When unstrained AgCl (Fm-3m) is measured, the smallest direct gap is 5.1 eV (roughly, at an unstated temperature, from the absorption edge). When rock-salt AgCl (Fm3̄m, cubic) (under uniaxial strain of -1.5% in the [001] direction) is calculated with r²SCAN+D4, the computed smallest valence-to-conduction band gap at the same k-point is 3.643 eV.
When MgCdS₂ (R3m, rhombohedral) (biaxial ε_∥ = +1.5%, (101̄0) plane) is calculated with HSE06@PBE, the computed smallest valence-to-conduction band gap at the same k-point is 2.763 eV.
We ran rev-vdW-DF2 on W₃MoSe₄Te₄ (Pmm2, orthorhombic) (-3% [001] uniaxial strain, lateral dimensions fixed) and found that its computed smallest valence-to-conduction band gap at the same k-point is 0.864 eV.
Measurements on Mo0.25W0.75S2 (alloy, P63/mmc) find a band gap of 2.27 eV (1 layer, 300 K, scanning tunnelling spectroscopy). When W3MoS8 (P-6m2) (-3% biaxial strain in the (0001) plane) is calculated with DFT-r2SCAN, the computed smallest valence-to-conduction band gap at the same k-point is 2.063 eV.
We ran LAK on Sr₂HfPbO₆ (C2/m, monoclinic) (fixed Sr₂HfRuO₆ cell) and found that its computed smallest valence-to-conduction band gap at the same k-point is 3.638 eV.
As measured, SnO2 (rutile, P42/mnm) has a band gap of 3.5 eV. We ran DFT (LDA) on SnO2 (P6222) and found that its computed smallest valence-to-conduction band gap at the same k-point is 1.765 eV.
When SnSi₅Ge₆ (Cm, monoclinic) (under uniaxial strain of -1.2% in the [100] direction) is calculated with HSE06@PBE, the computed smallest valence-to-conduction band gap at the same k-point is 0.791 eV.
We ran DFT-HSE06 on an atomically thin sheet of InS and found that its computed smallest valence-to-conduction band gap at the same k-point is 2.667 eV.
We ran GLLB-SC on Sn₂ZnF₆ (Immm, orthorhombic) and found that its computed smallest valence-to-conduction band gap at the same k-point is 5.453 eV.
We ran LDA (VWN) on W₂S₃Se (P3̄m1, trigonal) and found that its computed smallest valence-to-conduction band gap at the same k-point is 1.667 eV.
We ran WC on PbZrO₃ (P4mm, tetragonal) and found that its computed smallest valence-to-conduction band gap at the same k-point is 2.550 eV.
Experimentally, GaP (F-43m) has a smallest direct gap of 2.78 eV (E0 end point of the alloy series). When zinc-blende GaP is calculated with PBE0, the computed smallest valence-to-conduction band gap at the same k-point is 3.072 eV.
When MgCdSn₂O₆ (R3, rhombohedral) (+2% (0001) biaxial strain, out-of-plane dimension fixed) is calculated with DFT-PBEsol, the computed smallest valence-to-conduction band gap at the same k-point is 1.567 eV.
When BaAl₂HfO₆ (I4̄2m, tetragonal) is calculated with DFT-PBEsol, the computed smallest valence-to-conduction band gap at the same k-point is 3.419 eV.
When CaZn₃S₄ (Amm2, orthorhombic) is calculated with HSE06@PBE, the computed smallest valence-to-conduction band gap at the same k-point is 3.027 eV.
When marcasite FeS₂ (under uniaxial strain of -1.6% in the [001] direction) is calculated with PBE0, the computed smallest valence-to-conduction band gap at the same k-point is 3.411 eV.
When ZnSn₃O₄ (P4mm, tetragonal) (at 0.5 GPa) is calculated with rev-vdW-DF2, the computed smallest valence-to-conduction band gap at the same k-point is 1.657 eV.
When an atomically thin sheet of Ge₂TeSe (+2% uniaxial strain along the shortest lattice vector) is calculated with HSE06@PBE, the computed smallest valence-to-conduction band gap at the same k-point is 1.235 eV.
We ran DFT-PBE on GaAlN₂ (P3m1, trigonal) (+2% [11̄00] uniaxial strain, lateral dimensions fixed) and found that its computed smallest valence-to-conduction band gap at the same k-point is 2.424 eV.
When GeSi₃O₈ (C2, monoclinic) is calculated with DFT (LDA), the computed smallest valence-to-conduction band gap at the same k-point is 4.668 eV.
Measurements on unstrained BaTiO3 (P4mm) find a smallest direct gap of 3.05 eV (298 K, optical absorption). We ran HSEsol on tetragonal BaTiO3 (P4mm) (-0.75% biaxial strain in the (100) plane) and found that its computed smallest valence-to-conduction band gap at the same k-point is 3.513 eV.
When Sn₃Ge₃Si₆N₁₆ (P1, triclinic) (biaxial ε_∥ = -1.5%, (010) plane) is calculated with HSE06@PBE, the computed smallest valence-to-conduction band gap at the same k-point is 4.194 eV.
When MoSSe (P3̄m1, trigonal) (biaxial ε_∥ = -4.5%, (0001) plane) is calculated with HSE06@PBE, the computed smallest valence-to-conduction band gap at the same k-point is 2.087 eV.
We ran GW (G₀W₀@PBE) on CdZnO₂ (P3m1, trigonal) (biaxial ε_∥ = +2%, (0001) plane) and found that its computed smallest valence-to-conduction band gap at the same k-point is 0.598 eV.